GaInSSe, sheet by HSEsol → calculated band gap 2.13 eV
monoclinic NaRbH2O2 in Pm, uniaxially strained by -1% along [001] by GW (G0W0 from PBE) → calculated E_g^dir 5.266 eV
VO2(B) in C2/m by DFT (PBEsol) → unit-cell parameter a 11.88 Å, lattice constant b 3.704 Å, lattice parameter c 6.318 Å, calculated density 4.144 g/cm3, ⟨d_NN⟩ 1.805 Å, ∠(a, c) of the conventional cell 106.9 ° [experiment: a = 12.03, b = 3.69, c = 6.42 Å (powder, on the paper's own axes), density = 4.05 g/cm³ (VO2(B))]
cubic ordered Si0.875Ge0.125 in P-43m by GFN1-xTB (tight binding) → ν (Hill average) 0.269, empirically estimated Vickers hardness 6.752 GPa, longitudinal wave velocity of the polycrystalline aggregate 7.514 km/s, speed of sound (shear waves, polycrystal) 4.223 km/s, Θ_D (elastic) 497.1 K
tetragonal NbTiN2 in P4/mmm by DFT-LDA → cell volume per atom 9.9 Å³/atom
B3 aluminum antimonide by r2SCAN meta-GGA → cell volume per atom 29.4 Å³/atom [experiment: volume = 28.86 Å³/atom (diffraction)]
orthorhombic Ti2PbBaO6 in Pmm2, (001) in-plane biaxial strain of +3% by DFT (PBEsol) → cell volume per atom 12.9 Å³/atom
monoclinic Sn11Ga in Cm, (001) in-plane biaxial strain of -1.6% by MACE-MPA-0 (machine-learned potential) → strain energy E_s 3.411 meV per atom, avg. in-plane stress (+ = tension) -1.285 GPa
tetragonal Zn6WTi in P4/mmm, (001) in-plane biaxial strain of +2% by DFT-LDA → relative change in the (001) interplanar spacing -2.007 %
trigonal Mn2ScSb2 in P-3m1, (0001) in-plane biaxial strain of +2.4% by DFT (PBEsol) → magnetic moment 0.00 μ_B/atom
cubic Fe2Hf in Fd-3m by MACE-MPA-0 (machine-learned potential) → formation energy from the elements -0.35 eV per atom
orthorhombic VZrTi2Si4 in Pmmm by DFT-LDA (remark: doubtful: it includes the strain energy of another functional's geometry) → formation energy from the elements -0.51 eV per atom
MgI2, sheet, +1.6% uniaxial strain in its plane, at right angles to a shortest lattice vector by MS2 (remark: without LO-TO splitting) → top zone-centre optical mode 285 cm-1
orthorhombic SnHfO4 in Cmmm, (010) in-plane biaxial strain of +1.6% by HSE06@PBE → calculated E_g^dir 3.851 eV
rhombohedral AlCo2VO6 in R3 by MACE-MPA-0 (machine-learned potential) → softest optical mode frequency at q = 0 (negative if unstable) 30.66 cm-1
monoclinic RhRu in P2/m by DFT (PBE) → average DOS within approximately ±0.2 eV of the Fermi level 1.131 states/eV per atom
Tl3AsSe3 in R3m, +2% biaxial strain in the (10-10) plane by r2SCAN meta-GGA (remark: without LO-TO splitting) → top zone-centre optical mode 243 cm-1
orthorhombic V3HfO8 in Immm, external pressure of 3 GPa by DFT (PBE) → unit-cell parameter a 5.908 Å, lattice constant b 6.493 Å, lattice parameter c 6.578 Å, calculated density 6.045 g/cm3, ⟨d_NN⟩ 1.939 Å, mean distance between the vanadium site and the 6 closest atoms 1.939 Å
tetragonal PtNa2H4 in I4/mmm, (100) in-plane biaxial strain of -1.5% by DFT (PBEsol) → strain energy E_s 1.266 meV per atom, avg. in-plane stress (+ = tension) -0.910 GPa
orthorhombic TlCuSSe in Pmm2 by PET-MAD-S 1.6 (machine-learned potential) → bulk elastic modulus 62 GPa
MgCd2SnO4 in Amm2, +1% uniaxial strain along [010] by PBE+D3(BJ) → electron band mass 0.36 m₀
orthorhombic AlCu2Ag2 in Immm, (100) in-plane biaxial strain of +1.2% by DFT-LDA → average DOS within approximately ±0.2 eV of the Fermi level 0.271 states/eV per atom
HfTe2 (hafnium ditelluride), sheet, +3% equibiaxial in-plane strain by DFT (PBE) → strain energy E_s 13.82 meV per atom, average in-plane stress σ_2D (+ tensile, − compressive) 1.516 N/m
K2LiInCl6 in P4/mmm by DFT (PBEsol) → Hill shear modulus 7.95 GPa, Young's modulus E in the Hill approximation 21.37 GPa, C11 62.59 GPa, C12 13.23 GPa, C13 10.31 GPa
M-yttrium tantalate in C2/c by HSE03 → calculated band gap 5.40 eV [experiment: band gap = 5.0 eV (transmittance)]
BaCaTa2O6 in I-42m by MACE-MPA-0 (machine-learned potential) (remark: without LO-TO splitting) → top zone-centre optical mode 664 cm-1
P (phosphorus), sheet, uniaxially strained by +0.8% along a shortest lattice vector by DFT (PBEsol) → strain energy E_s 0.594 meV per atom, σ_2D (uniaxial, tensile positive) 0.647 N/m
NbHfCN in R3m by DFT (PBEsol) → calculated density 10.97 g/cm3, ⟨d_NN⟩ 2.228 Å, unit-cell parameter a 3.164 Å, lattice parameter c 15.58 Å, mean distance between the niobium site and the 6 closest atoms 2.234 Å
cubic Ca2OsNaO6 in Fm-3m by rVV10 → magnetic moment 0.05 μ_B/atom
α-cesium tin triiodide in Pm-3m, uniaxially strained by -0.8% along [001] by r2SCAN meta-GGA → strain energy E_s 0.405 meV per atom, stress along the uniaxial loading direction (positive for tension) -0.340 GPa
cubic ZnTe (zinc telluride) in F-43m by AM05 (remark: without LO-TO splitting) → top zone-centre optical mode 178 cm-1 [experiment: highest zone-centre phonon = 177 cm⁻¹ (zinc blende, single crystal, 300 K, off-resonance Raman)]
monoclinic In6P2As3Sb in Cm by DFT (PBE) → cell volume per atom 30.0 Å³/atom